Simulation summary

BiSbS$_{3}$, nanosheet, +1.5% in-plane uniaxial strain perpendicular to the shortest lattice vector, other dimensions fixed | HSE06@PBE | calculated bandgap energy 1.29 eV
LiBrF$_{6}$ (R$\bar{3}$) | GGA-PBEsol (remark: doubtful) | conduction-band effective mass 7.23 m0
PbOS (P4/nmm) | LDA (remark: without LO-TO splitting) | top zone-centre optical mode 536 cm^-1
Ge$_{7}$Si (Cm) | GFN1-xTB (tight binding) | cell volume per atom 24.0 Å^3/atom
V$_{3}$NbC$_{3}$Si (Immm) | GGA-PBE | formation energy -0.02 eV atom⁻¹
trigonal Te (P3221), -2.25% biaxial strain in the (0001) plane | rVV10 (remark: without LO-TO splitting) | top zone-centre optical mode 121 cm^-1; vs measured: unstrained Te (crystalline tellurium, P3121): highest zone-centre phonon 142 cm⁻¹ (Raman scattering)
Nb$_{3}$W$_{3}$Co$_{6}$Ag (Cm) | GGA-PBEsol | DOS within ~0.4 eV of E$_{F}$ 1.100 states/eV per atom
HfZrSi$_{2}$O$_{8}$ (I$\bar{4}$m2), under 15 GPa pressure | GLLB-SC | calculated bandgap energy 8.70 eV
Sr$_{2}$ZrPbO$_{6}$ (Pmm2) | GGA-PBEsol | calculated direct band gap 1.409 eV
NiAgCu$_{2}$ (P2$_{1}$/m), -1% (010) biaxial strain | PET-MAD-S 1.6 (machine-learned potential) | strain energy 2.247 meV atom⁻¹ | average in-plane normal stress (+ tensile, − compressive) -2.872 GPa
MnCoPtNi (Pmmm) | r²SCAN | net magnetic moment μ 1.66 μB/atom
RbKMg$_{2}$F$_{6}$ (Fm$\bar{3}$m) | GGA-PBE | conduction-band effective mass 0.50 m0